First-principles data

Pt$_{4}$Te$_{3}$SSe$_{4}$, two-dimensional (2D) nanosheet by RPBE (remark: doubtful) → electron affinity 3.7 eV
lithium bismuthate (LiBiO$_{3}$) in R-3c, (11-20) facet, t$_{film}$ = 10.9 Å by SevenNet-0+D3(BJ) (machine-learned potential) → surface energy 1.2 J/m²
Ga$_{4}$PAs$_{3}$ in Amm2, $\mathrm{P_{i}}^{0}$ center, supercell of 32 atoms by PBEsol (remark: doubtful) → net spin moment of the cell 0.332 μB, largest spin moment on one atom 0.052 μB
AlB5N6 in Cm by r²SCAN+rVV10 (remark: doubtful: it includes the strain energy of another functional's geometry) → formation energy -1.3 eV per atom
Cd3ZnSe3Te in P3m1, Bi substituting for Te, 1 in 4 by PBEsol → lattice constant a 4.288 Å, lattice constant c 14.21 Å, mean distance from the doped site to its 4 nearest neighbours 2.716 Å, change in volume per atom 0.388 %
AgCuAl2 in R3m, (11-20) surface, 7.2 Å film by SevenNet-0 (machine-learned potential) → surface energy 0.9 J/m²
rock-salt AgCl in Fm-3m, S substituting for Cl, 12.5% S by PBE (remark: doubtful: the moment doesn't fit the electron count, so bands are partly filled on this k-mesh) → net spin moment of the cell 0.825 μB, largest spin moment on one atom 0.147 μB
spinel CdRh$_{2}$O$_{4}$ by r²SCAN → density 7.411 g/cm³, mean distance to the nearest neighbour 2.075 Å, lattice constant a 8.816 Å, mean distance from Cd to its 4 nearest neighbours 2.186 Å; vs measured: a = 8.781 Å (spinel)
AlSb in F-43m by PET-OMat-S (machine-learned potential) → volume 30 Å³ per atom; vs measured: volume = 28.86 Å³/atom (diffraction)
Zr3TiSe8 in Pmm2 by PBE+D3(BJ) → calculated band gap 0.2 eV
TaNbCN in P3m1, $\mathrm{P_{C}}$ center (next to 6 Ta), sublattice concentration 1/8 by MACE-MPA-0 (machine-learned potential) → substitution energy 1.4 eV
(11-20) AlBNP surface in P3m1, t$_{film}$ = 7.9 Å by rev-vdW-DF2 → ionization energy 5.5 eV